Calculated properties

formula & symmetry & system & functional & remark & result & experiment \\
\hline
TaNb$_3$AsP$_3$ & Cm & (001) in-plane biaxial strain of +1% & vdW-DF & doubtful & mean density of states in a window of roughly ±0.2 eV centred on E$_F$ 0.151 states/eV per atom & - \\
stannite Cu2MnSnS4 & I-42m & - & r2SCAN meta-GGA & - & mean density of states in a window of roughly ±0.2 eV centred on E$_F$ 0.034 states/eV per atom; DOS spin polarization near E$_F$ 17.45 %; max. atomic spin moment m$_s$ 4.195 Bohr magnetons & ordered moment = 4.28 μB (single crystal, for Mn, 2 K, single-crystal neutron diffraction) \\
TaVN$_2$ & P$\bar{6}$m2 & (0001) in-plane biaxial strain of +1% & DFT (PBEsol) & - & mean density of states in a window of roughly ±0.2 eV centred on E$_F$ 0.111 states/eV per atom; total energy per atom referenced to zero strain 4.517 meV atom⁻¹; mean biaxial stress (tension positive) 7.617 GPa & - \\
TaWSe$_4$ & P$\bar{6}$m2 & +2% [11$\bar{2}$0] uniaxial strain & r2SCAN+rVV10 & - & mean density of states in a window of roughly ±0.2 eV centred on E$_F$ 0.406 states/eV per atom & - \\
LiNi$_3$Cu$_3$Sn & Amm2 & - & r2SCAN+rVV10 & - & mean density of states in a window of roughly ±0.2 eV centred on E$_F$ 0.481 states/eV per atom & - \\
perovskite strontium molybdenum trioxide & Pm$\bar{3}$m & - & revTPSS & - & mean density of states in a window of roughly ±0.2 eV centred on E$_F$ 0.368 states/eV per atom & - \\
MgZn$_3$P$_2$S & P4/mmm & - & DFT-LDA & - & mean density of states in a window of roughly ±0.2 eV centred on E$_F$ 0.336 states/eV per atom & - \\
W2N & R-3m & - & LAK & - & mean density of states in a window of roughly ±0.2 eV centred on E$_F$ 0.558 states/eV per atom; average band velocity magnitude at E$_F$ 3.883 10⁵ m/s & - \\
ordered Ta$_{0.5}$Nb$_{0.5}$C & P3m1 & lattice fixed to that of TaNbN$_2$ & r2SCAN meta-GGA & - & mean density of states in a window of roughly ±0.2 eV centred on E$_F$ 0.617 states/eV per atom; average band velocity magnitude at E$_F$ 4.160 10⁵ m/s & - \\
Ru$_4$Pd & P$\bar{3}$m1 & - & LDA (VWN) & - & mean density of states in a window of roughly ±0.2 eV centred on E$_F$ 0.983 states/eV per atom & - \\
Ca$_3$VCAs$_2$ & P$\bar{6}$m2 & - & DFT (PBEsol) & - & mean density of states in a window of roughly ±0.2 eV centred on E$_F$ 0.582 states/eV per atom; DOS spin polarization near E$_F$ 22.22 %; max. atomic spin moment m$_s$ 1.875 Bohr magnetons & - \\
YNi$_2$Si$_2$ & I4/mmm & -2% [001] uniaxial strain & r2SCAN meta-GGA & - & mean density of states in a window of roughly ±0.2 eV centred on E$_F$ 0.535 states/eV per atom & - \\